First-principles data

GGA-PBEsol run on rhombohedral Sr2NH in R-3m, -1.2% strain applied along the [11-20] axis finished: unit cell dimension c = 18.78 Å, mass density = 4.148 g/cm^3, mean nearest-neighbor separation = 2.610 Å, min. N–1NN distance = 2.550 Å, distance from N to its farthest first-shell neighbor = 2.568 Å, average transverse strain = 0.274 %
GGA-PBEsol run on wurtzite BN, biaxial ε_∥ = +2%, (10-10) plane finished: unit cell dimension c = 4.289 Å, mass density = 3.379 g/cm^3, mean nearest-neighbor separation = 1.561 Å, min. B–1NN distance = 1.561 Å, distance from B to its farthest first-shell neighbor = 1.608 Å, relative change in the (10-10) interplanar spacing = -0.409 %; vs measured: unstrained BN (hexagonal, P63mc): c = 6.661 Å; unstrained BN (wurtzite, P63mc): density 3.49 g/cm³ (296 K)
GGA-PBEsol run on tetragonal Zr2Ni in I4/mcm, +2.4% strain applied along the [100] axis finished: unit cell dimension c = 5.124 Å, mass density = 7.510 g/cm^3, mean nearest-neighbor separation = 2.660 Å, min. Ni–1NN distance = 2.562 Å, distance from Ni to its farthest first-shell neighbor = 2.761 Å, average transverse strain = -0.940 %; vs measured: unstrained Zr2Ni (CuAl2 (C16) type, I4/mcm): a = 6.483, c = 5.267 Å (298 K); unstrained Zr2Ni (I4/mcm): density 7.234 g/cm³ (single crystal, 293 K)
GGA-PBEsol run on chalcopyrite-type LiPN2, +2% strain applied along the [100] axis finished: unit cell dimension c = 7.156 Å, mass density = 2.914 g/cm^3, mean nearest-neighbor separation = 1.759 Å, min. Li–1NN distance = 2.104 Å, distance from Li to its farthest first-shell neighbor = 2.106 Å, average transverse strain = -0.461 %; vs measured: unstrained LiPN2 (chalcopyrite, I-42d): a = 4.567, c = 7.14 Å
GGA-PBEsol run on tetragonal ordered Ge0.5Si0.5C in P-4m2, biaxial ε_∥ = -1%, (100) plane finished: unit cell dimension c = 4.408 Å, mass density = 4.751 g/cm^3, mean nearest-neighbor separation = 1.901 Å, min. Ge–1NN distance = 1.951 Å, distance from Ge to its farthest first-shell neighbor = 1.960 Å, relative change in the (100) interplanar spacing = 0.353 %
GGA-PBEsol run on gamma-MoC in P-6m2, -1.5% uniaxial strain along [11-20] finished: unit cell dimension c = 2.812 Å, mass density = 8.900 g/cm^3, mean nearest-neighbor separation = 2.172 Å, min. C–1NN distance = 2.172 Å, distance from C to its farthest first-shell neighbor = 2.183 Å, average transverse strain = 0.330 %; vs measured: unstrained MoC (γ, hexagonal, P-6m2): c = 2.809 Å, density 8.7 g/cm³
GGA-PBEsol run on hexagonal YSeH in P-6m2, +2.4% strain applied along the [11-20] axis finished: unit cell dimension c = 3.837 Å, mass density = 5.763 g/cm^3, mean nearest-neighbor separation = 2.421 Å, min. Se–1NN distance = 2.890 Å, distance from Se to its farthest first-shell neighbor = 2.944 Å, average transverse strain = -0.462 %; vs measured: unstrained YSeH (P-6m2): c = 3.888 Å
GGA-PBEsol run on trigonal ZnSiN2 in P3m1, biaxial ε_∥ = +2%, (10-10) plane finished: unit cell dimension c = 5.310 Å, mass density = 4.711 g/cm^3, mean nearest-neighbor separation = 1.785 Å, min. N–1NN distance = 1.663 Å, distance from N to its farthest first-shell neighbor = 2.141 Å, relative change in the (10-10) interplanar spacing = -1.261 %
rev-vdW-DF2 run on rhombohedral GaAlO3 in R3m, biaxial ε_∥ = +1%, (0001) plane (remark: doubtful) finished: unit cell dimension c = 18.83 Å, relative change in the (0001) interplanar spacing = -3.534 %
GGA-PBEsol run on tetragonal GaAl2N3 in I4/mmm, +2% strain applied along the [100] axis finished: unit cell dimension c = 12.23 Å, mass density = 5.209 g/cm^3, mean nearest-neighbor separation = 2.019 Å, min. Ga–1NN distance = 2.071 Å, distance from Ga to its farthest first-shell neighbor = 2.078 Å, average transverse strain = -0.341 %
GGA-PBEsol run on tetragonal ordered Mg0.5Zn0.5O in P-4m2, biaxial ε_∥ = -1.6%, (100) plane finished: unit cell dimension c = 4.409 Å, mass density = 4.352 g/cm^3, mean nearest-neighbor separation = 1.958 Å, min. Zn–1NN distance = 1.967 Å, distance from Zn to its farthest first-shell neighbor = 1.970 Å, relative change in the (100) interplanar spacing = 1.439 %
GGA-PBEsol run on tetragonal AlBP2 in P-4m2, +1% strain applied along the [100] axis finished: unit cell dimension c = 5.198 Å, mass density = 2.624 g/cm^3, mean nearest-neighbor separation = 2.112 Å, min. B–1NN distance = 2.042 Å, distance from B to its farthest first-shell neighbor = 2.054 Å, average transverse strain = -0.173 %